tetragonal GaInCu$_{2}$Te$_{4}$ (I-4)
functional: r2SCAN+rVV10
theoretical min. direct gap (incl. SOC): 0.45 eV
experimental value: GaInCu2Te4 (alloy, I-42d): band gap 1.27 eV (film, optical absorption)

defect chalcopyrite HgIn2Te4 (I-4)
functional: r2SCAN+rVV10
theoretical min. direct gap (incl. SOC): 0.70 eV
experimental value: band gap 0.86 eV (defect chalcopyrite (uncertain), 298 K)

orthorhombic BiSF (Pnma)
functional: r2SCAN+rVV10
theoretical min. direct gap (incl. SOC): 1.87 eV

pyrite-type SnO$_{2}$
functional: r2SCAN
theoretical min. direct gap (incl. SOC): 1.68 eV
experimental value: SnO2 (P42/mnm): band gap 3.6 eV (bulk)

Ruddlesden–Popper SnCs$_{2}$I$_{2}$Cl$_{2}$ (I4/mmm)
functional: r2SCAN+rVV10
theoretical min. direct gap (incl. SOC): 1.46 eV
experimental value: optical gap 2.62 eV (powder, diffuse reflectance)

monoclinic GaCuTeS (Cc)
functional: r2SCAN
theoretical min. direct gap (incl. SOC): 0.89 eV

tetragonal Sr$_{6}$N$_{2}$Te$_{3}$ (I4/mmm)
functional: r2SCAN+rVV10
theoretical min. direct gap (incl. SOC): 1.04 eV

tetragonal Cr$_{4}$BiAgO$_{14}$ (I4)
functional: r2SCAN
theoretical min. direct gap (incl. SOC): 1.92 eV